trigonal KBiSi2O4 (space group P-3m1, #164) | r2SCAN | magnetization M: 0.00 μB per atom
MnAl2GeN4 (space group Pmn21), (210) surface | r2SCAN | surface energy: 2.02 J/m²
GaSiTe (space group R-3m) | r2SCAN+D4 | elastic shear modulus: 20 GPa | Young's modulus (Y): 51 GPa
tetragonal Tm2InSi2 (space group P4/mbm, #127) | r2SCAN | volume: 20.7 Å^3/atom
trigonal Li12Zr26N39 (space group P-3, #147) | r2SCAN | formation enthalpy: -1.62 eV atom⁻¹
orthorhombic CaLuYO4 (space group Pnma, #62) | r2SCAN | elastic shear modulus: 72 GPa | Young's modulus (Y): 185 GPa
tetragonal GaBAs2(110) surface (space group I-42d, #122) | r2SCAN | surface energy: 0.91 J/m²
trigonal Ca5Ta4O15(0001) surface (space group P-3c1, #165) | the study of adsorption in HSE06+D4 (starting from r2SCAN's structures) | HSE06-D4 adsorption energy of OH: 1.96 eV
LaOI (space group R-3m) | r2SCAN | density ρ: 5.55 g/cc | E_compound − E_competing phases: 132 meV/atom | cohesion energy: 5.62 eV atom⁻¹
tetragonal InAsO4 (space group I-4, #82), neutral O monovacancy | HSE06 | M_tot(with vacancy) − M_tot(pristine): 0.00 Bohr magnetons
monoclinic Ca7PdGa16Se16S16 (space group P2, #3) | r2SCANh | magnetization M: 0.00 μB per atom
rhombohedral SrCa2WO6 (space group R3, #146) | HSE06, of the electrons alone, at long wavelengths | linear birefringence: 0.008 | index of refraction: 1.932
hexagonal AcNi5 (space group P6/mmm, #191) | r2SCAN | B0: 136 GPa
orthorhombic NaZr5N7(130) surface (space group Cmcm, #63) | r2SCAN | surface energy: 1.38 J/m²
orthorhombic ZnAl2SiAs4 (space group Pmn21, #31) | HSE06 | formation enthalpy: -0.43 eV atom⁻¹
rhombohedral Ti2RuIr2Ge2 (space group R3m, #160) | r2SCAN | volume: 15.4 Å^3/atom
K2CdOsO6 (space group Fm-3m), neutral O vacancy | r2SCAN | M_tot(with vacancy) − M_tot(pristine): 1.99 Bohr magnetons
orthorhombic CuInSeS (space group I212121, #24) | HSE06 | calculated bandgap energy: 0.98 eV; vs observed: CuInSeS (alloy, I-42d): band gap 1.2 eV
tetragonal In2GaAlP4 (space group P-42c, #112) | r2SCAN | electronic contribution to the dielectric constant from r2SCAN: 8.94
orthorhombic Li2AgSb (space group Cmcm, #63) | HSE06 with spin-orbit coupling | ΔEg (smallest vertical gap minus band gap, HSE06 with SOC): 0.02 eV | spin–orbit lowering of the HSE06 gap Eg: 0.03 eV
rhombohedral NiSn(BO3)2 (space group R-3, #148) | HSE06 | calculated bandgap energy: 5.20 eV
orthorhombic BaCu4Se3 (space group Cmcm, #63) | r2SCANh | calculated lowest direct bandgap: 1.06 eV | calculated Eg (with SOC): 0.77 eV | density ρ: 6.50 g/cc | E_compound − E_competing phases: -1 meV/atom
GaAs(100) surface | r2SCAN+rVV10 | surface energy: 1.11 J/m²; vs observed: GaAs (F-43m): surface energy 0.76 J/m² ((110) face, fracture surface energy)
orthorhombic BaIrTe3(103) surface (space group Pnma, #62) | r2SCAN | surface energy: 0.43 J/m²